First-principles data

Formula  Space group  System  lab value  Theory  Remark  Result
Nb2AsP  Pmc21  -  -  PET-OMAD-S (machine-learned potential)  -  minimum optical phonon frequency ω_min at the Γ point (imaginary modes negative) 112.1 cm⁻¹
Cd₂SnPbGe₂P₂As₂  P1  -  -  MACE-MPA-0 (machine-learned potential)  -  minimum optical phonon frequency ω_min at the Γ point (imaginary modes negative) 29.34 cm⁻¹
AuGaTe2  I-42d  on the lattice of AgGaTe2  -  DFT (PBEsol)  -  minimum optical phonon frequency ω_min at the Γ point (imaginary modes negative) 24.02 cm⁻¹
SrCuSn₂Si  I4mm  -  -  DFT (PBEsol)  -  minimum optical phonon frequency ω_min at the Γ point (imaginary modes negative) 86.09 cm⁻¹
Pb₃MgSe₂Te₂  R3m  constrained to the Pb₃CdSe₂Te₂ lattice  -  hybrid DFT (HSE06)  -  minimum optical phonon frequency ω_min at the Γ point (imaginary modes negative) 34.07 cm⁻¹
Sr₂PtZnN  P4/mmm  -  -  MACE-MPA-0 (machine-learned potential)  -  minimum optical phonon frequency ω_min at the Γ point (imaginary modes negative) 24.02 cm⁻¹
rhombohedral Ba₂BiSbO₆  -  -  -  HISS  -  minimum optical phonon frequency ω_min at the Γ point (imaginary modes negative) 20.50 cm⁻¹
HfIn2Tl  I-4m2  -  -  DFT (r2SCAN)  -  minimum optical phonon frequency ω_min at the Γ point (imaginary modes negative) 49.38 cm⁻¹
Sc₃GaN₄  I4/mmm  P = 10 GPa  -  PET-OMat-S+D3(BJ) (machine-learned potential)  -  minimum optical phonon frequency ω_min at the Γ point (imaginary modes negative) 139.5 cm⁻¹
Cd₂ZnSe₃  Cmc2₁  -  Cd2ZnSe3 (alloy, P63mc): thermal conductivity = 2.449 W/(m K) (295 K, photopyroelectric diffusivity and effusivity)  DFT (PBEsol)  -  minimum optical phonon frequency ω_min at the Γ point (imaginary modes negative) 30.72 cm⁻¹; average lattice thermal conductivity at 300 K 4.325 W m⁻¹ K⁻¹; directionally averaged lattice thermal conductivity at 300 K without isotope scattering 4.389 W m⁻¹ K⁻¹
W₅Mo₄  I4/mmm  P = 5 GPa  -  EAM (force field)  -  minimum optical phonon frequency ω_min at the Γ point (imaginary modes negative) 115.1 cm⁻¹
B₅Bi₂As₂Sb  R3m  ε_biax = +2% in the (0001) plane  -  DFT (r2SCAN)  -  minimum optical phonon frequency ω_min at the Γ point (imaginary modes negative) 51.53 cm⁻¹
V₄GePN₂  P6̄m2  -  -  hybrid DFT (HSE06)  -  minimum optical phonon frequency ω_min at the Γ point (imaginary modes negative) 126.5 cm⁻¹
VPd₃  Pm3̄m  ε_biax = +0.8% in the (111) plane  -  DFT (PBEsol)  not the ground state  minimum optical phonon frequency ω_min at the Γ point (imaginary modes negative) 136.1 cm⁻¹
CrB₂  P6₃/mmc  -  -  DFT (r2SCAN)  -  minimum optical phonon frequency ω_min at the Γ point (imaginary modes negative) 157.8 cm⁻¹
K₂ZnGeCl₆  R3  -  -  DFT (PBEsol)  -  minimum optical phonon frequency ω_min at the Γ point (imaginary modes negative) 35.07 cm⁻¹; relative permittivity ε_r (electronic contribution, averaged over directions) 2.759; direction-averaged n(0) 1.661; Δn (n_e − n_o) -0.077